Simulation summary

Q: What does r²SCAN give for AlSnF5 (P212121)?
A: The E_form is -3.2 eV per atom.

Q: What does HSE give for NaAgPa2N4 (P-3m1)?
A: The E_form is -1.2 eV per atom.

Task: estimate the r²SCAN result for Cs2In2O3 (P2_1/c, No. 14).
Answer: atomic volume 22 Å³/atom

Q: What does HSE give for Cd3Zn5Br16 (C2)?
A: The calculated band gap is 4.1 eV.

Q: What does Boltzmann equation in PET-MAD, on a structure that the potential relaxed and DFT didn't give for KLuMg6Se2S6 (P-3m1, No. 164) (temperature: 300)?
A: The relative weight of the Wigner coherence term in κ_lat at 300 K (BTE with an ML interatomic potential) is 3.00 %, the four-phonon scattering rate normalized to the total rate for heat-carrying phonons at 300 K (BTE with MLP force constants) is 11.0 %, the Λ_50 at 300 K (phonon BTE, MLIP) is 31.4 nm, the κ_ph(300 K) along a from Boltzmann transport with a machine-learned force field is 11.57 W/m-K, the lattice contribution to the thermal conductivity along b at 300 K (Boltzmann transport, ML interatomic potential) is 11.57 W/m-K and the phonon thermal conductivity along the c axis at 300 K from the BTE with an ML potential is 2.09 W/m-K.

Task: estimate the HSEsol result for Tc3GaAl2Si3 (Pmmn, No. 59).
Answer: E_form -0.8 eV per atom

Q: What does r²SCAN give for Rb2CdZn2Se4 (Ibam, No. 72)?
A: The calculated density is 4.69 g/cm3, the energy relative to competing phases is 7 meV atom⁻¹ and the energy of cohesion is 2.79 eV per atom.

Task: estimate the r²SCAN result for Hf2O (P-3m1, No. 164).
Answer: electron-phonon resistivity at 300 K 22 micro-ohm cm

Q: What does HSE give for Si2C5 (Pna2_1, No. 33)?
A: The calculated band gap is 2.0 eV.

Q: What does r²SCAN give for BaLaScZrO6 (Pc, No. 7)?
A: The E_form is -3.7 eV per atom.

Q: What does r²SCAN give for CuCrO2 (R-3m, No. 166)?
A: The site magnetic moment (max.) is 2.41 Bohr magnetons, the net magnetization is 0.00 T and the E(lowest non-FM order) − E(FM) is -17 meV per magnetic atom.
In the lab, CuCrO2 (R-3m) shows an ordered moment of 2.8 μB (single crystal, for Cr, 5 K, neutron diffraction).

Task: estimate the r2SCAN, with independent particles result for Sc2TcRu (Fm-3m).
Answer: optical constant k of the film at 365 nm 2.42 and refractive index n of the film at 365 nm 3.19

Q: What does r2SCAN+rVV10 give for a Nb3Ag(210) slab (Pm-3n, No. 223)?
A: The specific surface energy is 2.5 J/m2.

Task: estimate the isotropic Eliashberg theory in r2SCAN result for Zr3GaO (Cmcm, No. 63).
Answer: T_c (isotropic Migdal–Eliashberg) 0.8 K

Task: estimate the r²SCAN result for a SrNiH3(110) slab (Cmcm, No. 63).
Answer: specific surface energy 0.6 J/m2

Q: What does GGA-PBEsol give for ZrNbC2 (P4/nmm, No. 129)?
A: The phonon-limited resistivity along the most conductive direction at 300 K is 25.99 micro-ohm cm, the ratio of the largest to the smallest principal resistivity is 1.43, the electron-phonon resistivity at 77 K in the Ziman approximation is 3.84 micro-ohm cm, the phonon-limited temperature coefficient of resistivity α (300 K) is 0.421 % per K, the Drude scattering time τ at 300 K is 5.4 fs and the unscreened plasma energy ħω_p calculated with the PBEsol functional is 5.28 eV.

Task: estimate the r2SCAN+rVV10 result for ZnInN2 (I-42d, No. 122).
Answer: energy relative to competing phases 317 meV atom⁻¹ and density of states at the Fermi energy 0.61 per eV per atom

Task: estimate the r2SCAN+U result for CrTiNbO6 (P-42_1m, No. 113).
Answer: shear modulus G 111 GPa and Young modulus 287 GPa

Task: estimate the r2SCAN+rVV10 result for Ge4Si3H2Se3Cl6 (P2_1/c, No. 14).
Answer: E_form -0.7 eV per atom

Task: estimate the r2SCAN+rVV10 result for a WTeI(100) slab (F-43m, No. 216).
Answer: specific surface energy 0.3 J/m2

Task: estimate the r²SCAN result for Be2GaO2(BO3) (Imma, No. 74).
Answer: E_form -2.5 eV per atom

Task: estimate the HSE result for AgMg2ScSe4 (Cmmm, No. 65).
Answer: calculated E_g^dir 2.43 eV

Task: estimate the GGA-PBEsol result for W2MoTc (Fm-3m, No. 225).
Answer: shear modulus G 141 GPa and Young modulus 368 GPa

Q: What does phonons at Γ and the response to a field (r2SCAN+rVV10) give for Ga2Te3 (Cc, No. 9) (temperature: 600, bands: hse06, carriers: holes, doping: 19)?
A: The ε_s (AMSET input) is 13.2 and the effective polar optical phonon energy is 18 meV.

Task: estimate the r2SCAN+rVV10 result for Ba2PbBiO6 (R-3).
Answer: net magnetic moment μ 0.0 μ_B/atom

Task: estimate the r²SCAN result for CuZnFe2S4 (I-42m, No. 121).
Answer: atomic volume 19 Å³/atom

Q: What does r2SCAN+rVV10 give for a zincblende CoN(110) slab?
A: The work function φ is 5.1 eV.

Q: What does r²SCAN give for YbOs3PtSb12 (R-3, No. 148)?
A: The net magnetic moment μ is 0.0 μ_B/atom.

Task: estimate the r²SCAN result for Ge3P4 (P-43m).
Answer: E_form 0.0 eV per atom

Q: What does DD-r2SCANH give for AlF3 (P6322)?
A: The calculated band gap is 14.8 eV.
Experimentally, AlF3 (R-3c) has a band gap of 11.0 eV (approximate value).

Task: estimate the r²SCAN result for Ta4O7F5 (C2/m, No. 12).
Answer: E_form -3.3 eV per atom

Task: estimate the Boltzmann transport with scattering in proportion to the density of states (r2SCAN's bands fitted to HSE06's, with spin-orbit coupling) result for beta-WSi2.
Answer: undoped Seebeck coefficient at 600 K (scattering rate proportional to the DOS) 14 μV K⁻¹, S (n-type, 10²⁰ cm⁻³, 600 K, τ ∝ 1/DOS) -130 μV K⁻¹ and S (p = 10²⁰ cm⁻³, T = 600 K, τ⁻¹ ∝ DOS) 148 μV K⁻¹